Computed values

When scandium orthoaluminate (ScAlO3) (P21/m) is calculated with TASK, the conduction-band effective mass is 3.25 m0.
When the barium strontium titanium selenide BaSrTiSe4 (P21/m) is calculated with HSE06, the calculated energy gap is 2.64 eV.
We ran PET-MAD-S 1.6 (machine-learned potential) on As2Cu2Ga4S3Se (C2) and found that its Hill-averaged shear modulus G_H is 34.90 GPa, its Young's modulus (Voigt–Reuss–Hill average) is 89.61 GPa, its frequency of the highest optical mode at Γ in the computed cell is 322.6 cm⁻¹, its energy relative to the composition-weighted average of CuGa2AsSe2 and CuGa2AsS2 in their I-4m2 forms is 0.647 meV per atom, its Poisson's ratio from the Hill-averaged bulk and shear moduli is 0.284 and its longitudinal wave velocity of the polycrystalline aggregate is 4.854 km s⁻¹.
When stannite copper zinc tin selenide is calculated with PET-OMAD-S (machine-learned potential) (remark: without LO-TO splitting), the highest-frequency Γ mode without LO–TO splitting is 222 cm⁻¹. Experiment gives Cu2ZnSnSe4 (I-4) a highest zone-centre phonon of 236 cm⁻¹ (powder, Raman).
We ran RPA@r²SCAN on the V-Pt-Ni compound VPtNi (P-6m2) and found that its ΔH_f is -0.36 eV atom⁻¹.
We ran rVV10 on Ag2BiBr3Cl3Na (P1) (remark: doubtful: it includes the strain energy of another functional's geometry) and found that its ΔH_f is -1.03 eV atom⁻¹.
We ran PBEsol on BO4Ta (F-43m) (remark: without LO-TO splitting) and found that its highest-frequency Γ mode without LO–TO splitting is 1144 cm⁻¹.
When Mo2SSe2Te (R3m) ((0001) plane strained biaxially by -2.4%) is calculated with rVV10 (remark: without LO-TO splitting), the highest-frequency Γ mode without LO–TO splitting is 412 cm⁻¹.
We ran N12 on CdHg4S3Te2 (R3m) and found that its ΔH_f is -0.12 eV atom⁻¹.
When the Rh-Pd-Zn compound RhPdZn2 (P4/mmm) is calculated with LDA (VWN)+SOC (remark: doubtful), the average band velocity magnitude at E_F is 7.447 10⁵ m/s.
When the rubidium potassium lithium selenide RbKLi2Se2 (P4mm) is calculated with GAM, the min. optical phonon freq. at Γ (imag. as negative) is 69.61 cm⁻¹.
When As3Ge4Li4P (R3m) is calculated with HSE06, the ΔH_f is -0.33 eV atom⁻¹.
When the indium aluminum antimonide InAl3Sb4 (P-43m) (2 GPa) is calculated with PBEsol, the min. optical phonon freq. at Γ (imag. as negative) is 41.12 cm⁻¹, the isotropic average of the lattice thermal conductivity tensor at 300 K is 14.20 W/m-K and the average lattice thermal conductivity of the isotopically pure crystal at 300 K is 14.29 W/m-K.
We ran HSE06 on delafossite LaCuO2 (R-3m) (+3% uniaxial strain along [11-20], other dimensions held) and found that its calculated energy gap is 3.79 eV.
We ran HSE06 on AsGe2Ti3Zr3 (P-62m) ((0001) plane strained biaxially by +1%) and found that its D(E) averaged from about 0.2 eV below to about 0.2 eV above E_F is 0.270 states/eV per atom, its total energy per atom referenced to zero strain is 2.431 meV per atom and its average in-plane stress (tensile positive) is 1.978 GPa.
When AsCa2NSr (P4/mmm) is calculated with HSE06, the density is 3.702 g/cm³, the nearest-neighbor distance averaged over all atoms is 2.612 Å, the length of lattice vector a is 4.771 Å, the lattice parameter c is 5.059 Å and the mean bond length between the As site and its 12 nearest neighbours is 3.442 Å.